1. CdPbS2 (space group P4/mmm), 2 GPa: PBEsol+D3(BJ) cell volume per atom 21 Å^3/atom
2. gamma-Si3N4 (space group Fd-3m), at 1.5 GPa: PET-OMAD-S (machine-learned potential) cell volume per atom 8 Å^3/atom [observed: Si3N4 (P63/m) at ambient pressure: volume = 10.42 Å³/atom (diffraction)]
3. LaFe2AsN (space group Cmcm), -1% biaxial strain parallel to (100): DFT-PBEsol cell volume per atom 14 Å^3/atom
4. ErFe6Ga6 (space group Immm): DFT-PBE cell volume per atom 14 Å^3/atom
5. ordered In0.5Ga0.25Al0.25N (space group Cm), uniaxially strained by -1% along [100]: GFN1-xTB (tight binding) cell volume per atom 15 Å^3/atom
6. SiO2 (silicon dioxide) (space group C2221), -1% biaxial strain parallel to (001): DFT-PBE cell volume per atom 15 Å^3/atom [observed: unstrained SiO2 (C2221): volume = 15.08 Å³/atom (diffraction)]
7. Te3MoO12 (space group Cmmm): DFT (LDA) cell volume per atom 13 Å^3/atom
8. HgTe (space group F-43m): Stillinger-Weber (force field) cell volume per atom 34 Å^3/atom [observed: volume = 34.01 Å³/atom (diffraction)]
9. Al4NSb3 (space group P-4m2): MACE-MPA-0 (machine-learned potential) (remark: doubtful: it relaxed to a cell whose proportions differ from the given one's by over 8%) cell volume per atom 23 Å^3/atom
10. AlBN2 (space group Cm), uniaxially strained by +3% along [010]: DFT-PBEsol cell volume per atom 9 Å^3/atom
11. Ba2InCoO5 (space group Imma): PBE+U cell volume per atom 16 Å^3/atom
12. ordered Hf0.4Zr0.2Ti0.4N (space group Imm2), -1.6% biaxial strain parallel to (100): DFT (LDA) cell volume per atom 10 Å^3/atom
13. Co4Al3Si (space group R3): SevenNet-l3i5 (machine-learned potential) cell volume per atom 12 Å^3/atom
14. ThCr2Si2-type LaCo2Si2 (space group I4/mmm): DFT-PBE cell volume per atom 16 Å^3/atom [observed: volume = 16.27 Å³/atom (diffraction)]
15. Al3PAs2 (space group Cm): GFN1-xTB (tight binding) cell volume per atom 21 Å^3/atom
16. β-gallium(III) oxide, -2% biaxial strain parallel to (100): PET-OMAD-S (machine-learned potential) cell volume per atom 10 Å^3/atom [observed: unstrained Ga2O3 (C2/m): volume = 10.44 Å³/atom (273 K, diffraction)]
17. zinc-blende aluminum arsenide (space group F-43m), -1% biaxial strain parallel to (001): DFT-PBE cell volume per atom 23 Å^3/atom [observed: unstrained AlAs (F-43m): volume = 22.67 Å³/atom (diffraction)]
18. MgZn4CdS6 (space group C2): DFT-PBEsol cell volume per atom 21 Å^3/atom
19. CuAu-ordered In0.5Ga0.5P (space group P-4m2): DFT-PBEsol cell volume per atom 23 Å^3/atom
20. NiAs-type titanium arsenide: optB86b-vdW cell volume per atom 18 Å^3/atom
21. CuScHfTiO6 (space group R3): SevenNet-l3i5 (machine-learned potential) cell volume per atom 12 Å^3/atom
22. Pd2AuNiGe2 (space group P-6m2): MACE-MPA-0 (machine-learned potential) cell volume per atom 15 Å^3/atom
23. ZrW3TiC5 (space group R3m), at 6 GPa: SevenNet-l3i5 (machine-learned potential) cell volume per atom 11 Å^3/atom
24. AuBe5-type LuCu5: PET-OMAD-S (machine-learned potential) cell volume per atom 14 Å^3/atom
25. Sc5AlN6 (space group C2/m), uniaxially strained by +1% along [100]: DFT-PBE cell volume per atom 11 Å^3/atom
26. RuPt (space group P-6m2), +1.5% biaxial strain parallel to (11-20): optB88-vdW cell volume per atom 15 Å^3/atom
27. Cd2HgTe3 (space group I-4m2): DFT (r2SCAN) cell volume per atom 35 Å^3/atom
28. MoMn (space group Cmmm): DFT-PBEsol cell volume per atom 13 Å^3/atom
29. FeMoSi2 (space group P21): MACE-MPA-0 (machine-learned potential) cell volume per atom 13 Å^3/atom
30. PdNiSi2 (space group Pmn21): MACE-MPA-0 (machine-learned potential) cell volume per atom 13 Å^3/atom
31. B1 lanthanum phosphide, +2.4% biaxial strain parallel to (001): DFT-PBEsol cell volume per atom 28 Å^3/atom [observed: unstrained LaP (Fm-3m): volume = 27.18 Å³/atom (diffraction)]
32. B2 YRh (space group Pm-3m): SCAN cell volume per atom 20 Å^3/atom [observed: volume = 19.77 Å³/atom (diffraction)]